| crystal | space group | theory | remark | highest phonon wavenumber at q = 0 (without LO–TO splitting) [cm-1] | expt. |
|---|---|---|---|---|---|
| BiO(IO3) | P21/c | r²SCAN+rVV10 | without LO-TO splitting | 780 | - |
| Bi3Te2Cl10 | P-1 | r²SCAN+rVV10 | without LO-TO splitting | 309 | - |
| KLuS₂ | R-3m, No. 166 | r²SCAN | without LO-TO splitting | 286 | highest zone-centre phonon 287 cm⁻¹ (single crystal, 300 K, Raman) |
| Ac₂AsO₄(N₃) | P-1, No. 2 | r²SCAN+rVV10 | without LO-TO splitting | 2173 | - |
| K₂PtCl₄ | P4/mmm, No. 123 | r²SCAN | without LO-TO splitting | 328 | highest zone-centre phonon 333 cm⁻¹ (powder, Raman) |
| TlGaSn₂Se₆ | P1, No. 1 | r²SCAN+rVV10 | without LO-TO splitting | 256 | - |
| Cs₃LiAg₂Te₃ | P3m1, No. 156 | r²SCAN+rVV10 | without LO-TO splitting | 311 | - |
| K₂PdTe₂ | Immm, No. 71 | r²SCAN+rVV10 | without LO-TO splitting | 197 | - |